{"compound": "Pt2NiCuAl6", "space_group": "#156", "system": "neutral Al vacancy (V_Al) (next to 3 Cu and 3 Pt), 30-site supercell", "method": "r²SCAN", "density of electronic states g(E) within roughly 0.4 eV on either side of the Fermi level [states/eV per atom]": 0.227}
{"compound": "Sr2Sb2O2Te3", "space_group": "C2/m", "method": "MACE-MPA-0+D3(BJ) (machine-learned potential)", "Debye characteristic temperature from elastic data [K]": 216.6}
{"compound": "CrB-type nickel monoboride", "system": "substitutional S on the B site (S_B), sublattice concentration 1/12", "method": "r²SCAN", "energy of substitution [eV]": 2.99}
{"compound": "Ba6GaBiSb", "space_group": "#174", "method": "HSE06", "remark": "doubtful: it includes the strain energy of another functional's geometry", "formation energy [eV/atom]": -0.74}
{"compound": "Al5P3As2", "space_group": "#5", "method": "r²SCAN", "calculated minimum direct band gap [eV]": 2.243}
{"compound": "L12 Fe3Pt", "method": "HSE12s", "largest local spin magnetic moment μ_spin [μB]": 3.361, "lab value": "ordered moment 2.7 μB (ordered fcc, for Fe)"}
{"compound": "Rh8Sn", "space_group": "#139", "system": "(001) slab, slab thickness = 7.7 Å", "method": "PBEsol", "workfunction [eV]": 5.11}
{"compound": "SnGe7Se8", "space_group": "#8", "method": "LDA", "remark": "doubtful", "conduction-band effective mass [m0]": 0.23}
{"compound": "Mg8Hf3ZrPb4", "space_group": "#139", "method": "HSE06", "density of electronic states g(E) within roughly 0.4 eV on either side of the Fermi level [states/eV per atom]": 0.389, "Mg2HfPb–Mg2ZrPb mixing energy (P4/mmm endmembers as reference) [meV per atom]": -0.916}
{"compound": "IrCo", "space_group": "#164", "system": "(10-10) slab, slab thickness = 4.6 Å", "method": "HISS", "calculated energy gap [eV]": 0.00}
{"compound": "CaMgCu", "space_group": "#129", "system": "substitutional Au on the Cu site (Au_Cu), 12.5% Au doping", "method": "PBEsol+D3(BJ)", "density of electronic states g(E) within roughly 0.4 eV on either side of the Fermi level [states/eV per atom]": 0.583}
{"compound": "UNi4Pt", "space_group": "#160", "method": "rVV10", "density of electronic states g(E) within roughly 0.4 eV on either side of the Fermi level [states/eV per atom]": 1.488, "UPt5–UNi5 mixing energy (F-43m endmembers as reference) [meV per atom]": 7.424}
{"compound": "Ta5WRu6", "space_group": "#71", "method": "r2SCAN+rVV10+SOC", "calculated energy gap [eV]": 0.00}
{"compound": "cubic hafnium pyrovanadate", "space_group": "#205", "method": "TM", "remark": "doubtful: it includes the strain energy of another functional's geometry", "formation energy [eV/atom]": -2.68}
{"compound": "D03 Fe3Ga", "space_group": "Fm-3m", "system": "Sn substituting for Ga, 12.5% Sn", "method": "r²SCAN", "a-axis lattice constant [Å]": 5.825, "mean distance between the dopant and its 8 nearest neighbours [Å]": 2.601, "volumetric strain based on volume per atom [%]": 1.593}
{"compound": "germanium oxide", "space_group": "#15", "method": "rigid-ion Morse (force field)", "average volume per atom [Å³ per atom]": 14.2, "lab value": "GeO2 (P42/mnm): volume 9.20 Å³/atom (diffraction)"}
{"compound": "HfSiSe4", "space_group": "I41/a", "method": "PET-OMat-S (machine-learned potential)", "VRH shear modulus G [GPa]": 26.29, "E_VRH [GPa]": 70.94, "single-crystal elastic constant C11 [GPa]": 144.6, "single-crystal elastic constant C12 [GPa]": 57.15, "single-crystal elastic constant C13 [GPa]": 51.53, "single-crystal elastic constant C33 [GPa]": 104.9}
{"compound": "NiFe", "system": "(110) film, approximately 9 Å thick, {100} in cubic notation", "method": "PBEsol", "workfunction [eV]": 4.69}
{"compound": "Rh2CuAl8", "space_group": "#12", "system": "neutral Rh vacancy (V_Rh), 33-site supercell", "method": "PBEsol", "density of electronic states g(E) within roughly 0.4 eV on either side of the Fermi level [states/eV per atom]": 0.318}
{"compound": "Ge2Sb4STe7", "space_group": "Pm", "method": "r2SCAN+rVV10", "remark": "doubtful", "conduction-band effective mass [m0]": 0.23}
{"compound": "Sr4MnSnO8", "space_group": "#123", "method": "HISS", "remark": "not the ground state", "largest local spin magnetic moment μ_spin [μB]": 2.801}
{"compound": "W2Mo2Se3Te5", "space_group": "#156", "system": "neutral Te vacancy (V_Te) (site 1 of 5), 36-atom cell, μ_i = μ_i(pure element)", "method": "rev-vdW-DF2", "energy of formation [eV]": 2.62}
{"compound": "TiVN", "space_group": "#156", "system": "neutral N vacancy (Vac_N), 27-site supercell", "method": "r2SCAN+rVV10", "density of electronic states g(E) within roughly 0.4 eV on either side of the Fermi level [states/eV per atom]": 0.557}
{"compound": "FeCo4Ni7", "space_group": "P-1", "system": "(001) surface, 12.0 Å film", "method": "HSE03", "workfunction [eV]": 4.35}